Simulation summary

cubic perovskite SrTiO3 (-1% uniaxial strain along [001]) was studied in GGA-PBEsol, where its average volume per atom equals 11.8 A^3/atom. Experimentally, unstrained SrTiO3 (Pm-3m) has a volume of 11.85 Å³/atom (diffraction). ZnIn intermetallic (C2/m) was studied in GGA-PBEsol, where its bulk elastic modulus equals 55 GPa. Within GGA-PBE, TiCo2Al intermetallic (P4/mmm) is found to have a near-Fermi-level density of states (DOS, window half-width ≈ 0.2 eV) of 0.542 states/eV per atom, a mean carrier speed at the Fermi energy of 3.053 10⁵ m/s, a spin polarization near the Fermi level of 42.14 %, a shear modulus (VRH average) of 90.57 GPa, a Young's modulus (Voigt–Reuss–Hill average) of 231.2 GPa and an elastic constant C11 of 300.3 GPa. In2AlAs3 (indium aluminum arsenide) (P3m1) was studied in GGA-PBEsol, where its ΔHf equals -0.25 eV per atom. Within GGA-PBEsol, AgTiCo6C2 (silver titanium cobalt carbide) (P4/mmm) (on the lattice of MgTiCo6C2) is found to have a near-Fermi-level density of states (DOS, window half-width ≈ 0.2 eV) of 0.767 states/eV per atom, a spin polarization near the Fermi level of -50.65 % and a largest atomic spin magnetic moment of 0.880 μ_B. Ni (P63/mmc) was studied in PET-OMat-S (machine-learned potential), where its frequency of the lowest Γ-point optical mode (negative values denote imaginary frequencies) equals 99.68 cm-1. Within HSE, Ru4Ge3Sn (R3) (remark: doubtful: the step to a band edge, which was taken from another method's bands, may not hold here) is found to have a computed direct gap Eg,dir of 0.458 eV. Within DFT-LDA, B2 ZrRu (Pm-3m) (-1.2% biaxial strain in the (001) plane) is found to have a near-Fermi-level density of states (DOS, window half-width ≈ 0.2 eV) of 0.321 states/eV per atom, a mean carrier speed at the Fermi energy of 7.110 10⁵ m/s, an energy difference ΔE with respect to the unstrained lattice of 5.911 meV per atom and a mean in-plane stress (negative in compression) of -4.894 GPa. Within GGA-PBEsol, ZrTi2VSi4 (zirconium titanium vanadium silicide) (Pmm2) (at 16 GPa) is found to have a near-Fermi-level density of states (DOS, window half-width ≈ 0.2 eV) of 0.605 states/eV per atom. Within GGA-PBE, Y4Mn13B4 (yttrium manganese boride) (Cmmm) is found to have an a-axis lattice constant of 12.54 Å, a unit-cell parameter b of 12.87 Å and a c of 3.939 Å. Within GLLB-SC, Al6As2PSb3 (Cm) (+2.25% shear strain between [100] and [010]) is found to have a computed direct gap Eg,dir of 1.153 eV. Within GGA-PBEsol, In4GaP3Sb2 (R3m) (-4.5% biaxial strain in the (11-20) plane, other dimensions held) is found to have a ⟨dNN⟩ of 2.494 Å, a shortest center-to-vertex distance in the In coordination polyhedron of 2.457 Å and a largest In–ligand distance in the first coordination shell of 2.706 Å. Lu2MoN2O2 (P-6m2) (at 2.5 GPa) was studied in HSE, where its net spin moment equals 0.22 Bohr magnetons per atom. Ge2N2O (Cmc21) (+3% biaxial strain in the (001) plane) was studied in GGA-PBE, where its me* equals 0.28 m0. Within GGA-PBE, Pb3STe2 (I4/mmm) (-0.8% biaxial strain in the (001) plane) is found to have a me* of 0.17 m0. Within GLLB-SC, TiSi3O8 (P3) (at 1.5 GPa) is found to have a me* of 4.67 m0. AlBNAs (R3m) was studied in PET-MAD-S 1.6 (machine-learned potential), where its bulk elastic modulus equals 144 GPa. Ga5P2AsSb2 (Cm) (-1.5% uniaxial strain along [001]) was studied in GGA-PBEsol, where its largest Ga–ligand distance in the first coordination shell equals 2.632 Å and its mean strain normal to the load axis equals 0.300 %. Within PBE+D3(BJ), Ti2I3Br3 (Pm) is found to have a largest atomic spin magnetic moment of 0.133 μ_B. Within PET-MAD-S 1.6 (machine-learned potential), HfZrSi2O8 (I-4m2) (+1.6% biaxial strain in the (001) plane, other dimensions held) is found to have an energy difference ΔE with respect to the unstrained lattice of 8.003 meV per atom and a mean in-plane stress (negative in compression) of 7.012 GPa. Within DFT-LDA, PdNi (Pmmn) (spins ferromagnetic) is found to have a net spin moment of 0.51 Bohr magnetons per atom. TiMoAl6 intermetallic (P4/mmm) was studied in EAM (force field) (remark: doubtful: it relaxed to a cell whose proportions differ from the given one's by over 8%), where its average volume per atom equals 17.0 A^3/atom. baddeleyite (ZrO2) (-1.6% biaxial strain in the (010) plane) was studied in MACE-MPA-0 (machine-learned potential), where its average volume per atom equals 12.1 A^3/atom. Measurements on unstrained ZrO2 (P21/c) find a volume of 11.72 Å³/atom (diffraction). Hf2ZrTiO8 (hafnium zirconium titanium oxide) (P-42m) was studied in DFT-LDA (remark: doubtful), where its direction-averaged hole mass mh (harmonic mean) equals 2.286 m0. A sheet of PbBi2Te4 was studied in HSE, where its computed direct gap Eg,dir equals 1.667 eV. Within GGA-PBE, TaWMo2S8 (tantalum tungsten molybdenum sulfide) (P3m1) (remark: doubtful: it includes the strain energy of another functional's geometry) is found to have a ΔHf of -0.90 eV per atom. Within GGA-PBEsol, 1T-TaSe2 (P-3m1) (-2% biaxial strain in the (0001) plane) is found to have a near-Fermi-level density of states (DOS, window half-width ≈ 0.2 eV) of 0.476 states/eV per atom and a mean carrier speed at the Fermi energy of 5.956 10⁵ m/s. Mg3Zn3SSe5 (P3m1) was studied in RPBE, where its direction-averaged hole mass mh (harmonic mean) equals 0.476 m0. Within SevenNet-l3i5 (machine-learned potential), Ba2AgSb (barium silver antimonide) (Fm-3m) (+3% biaxial strain in the (001) plane, other dimensions held) is found to have an energy difference ΔE with respect to the unstrained lattice of 12.68 meV per atom and a mean in-plane stress (negative in compression) of 1.733 GPa. cubic AlN (F-43m) was studied in PBE+D3, where its average volume per atom equals 10.5 A^3/atom. Measurements on AlN (P63mc) find a volume of 10.43 Å³/atom (diffraction). Within r2SCAN+rVV10, SnMoSe4 (tin molybdenum selenide) (P-3m1) (on the lattice of SnMoS4) (remark: doubtful) is found to have a near-Fermi-level density of states (DOS, window half-width ≈ 0.2 eV) of 0.189 states/eV per atom. KSrZrNbO6 (P4/nmm) (+2.25% biaxial strain in the (001) plane) was studied in r²SCAN, where its average volume per atom equals 14.1 A^3/atom.